Computed values

According to DFT-r2SCAN, Co1 Pt1 (C2/m) has a volume of 13.4 Å³ per atom. Measurements on Co1 Pt1 (P4/mmm) find a volume of 13.34 Å³/atom (diffraction).

At the r2SCAN+rVV10 level, the (2 1 1) surface plane of Co3 Sb4 Ta3 (I-43d) (no spin) (remark: may be polar) shows a surface energy of 1.60 J/m².

At the DFT-r2SCAN level, Au2 Mg1 Mn3 Te12 (P2_1) (remark: the magnetic order is undecided) shows a largest atomic moment of 4.35 μB, a magnetisation of 0.00 T, a size of the spin polarisation at Fermi level of 0.00 % and a lead of parallel spins over the best other order of -24 meV per magnetic atom.

At the DFT-r2SCAN level, the (10-14) surface of TiBeGa (P63/mmc) shows a work function of 4.28 eV.

At the r2SCAN+rVV10 level, Ag1 O3 Ta1 (R-3c) shows a volume of 12.0 Å³ per atom. Experiment gives Ag1 O3 Ta1 (R3c) a volume of 12.10 Å³/atom (diffraction).

At the derived from HSE06, and from the study of doping limits (r2SCAN, against HSE06's band edges) level, Ca1 Hg1 Se2 (Pnnm) shows a span between the two doping limits of 2.02 eV.

According to DFT-r2SCAN, Mo3ZnSi5 (C2) has a volume of 13.6 Å³ per atom.

At the r2SCAN+rVV10 level, La (P6_3/mmc) shows a largest atomic moment of 0.18 μB, a magnetisation of 0.00 T, a size of the spin polarisation at Fermi level of 0.00 % and a lead of parallel spins over the best other order of -33 meV per magnetic atom.

According to DFT-HSE06, Cs12 F16 Hf1 Si1 Te2 (P4/mmm) has a calculated band gap of 3.15 eV.

At the DFT-r2SCAN level, TiFeB6 (Pmn21) shows a bulk modulus of 267 GPa.

According to DFT-r2SCAN, B1 F1 N2 Sr2 (Pnma) has a net magnetic moment of 0.00 μB per atom.

According to r2SCAN+rVV10, Ca3 Cd2 O5 (R-3m) has a shear modulus of 66 GPa and a Young's modulus of 169 GPa.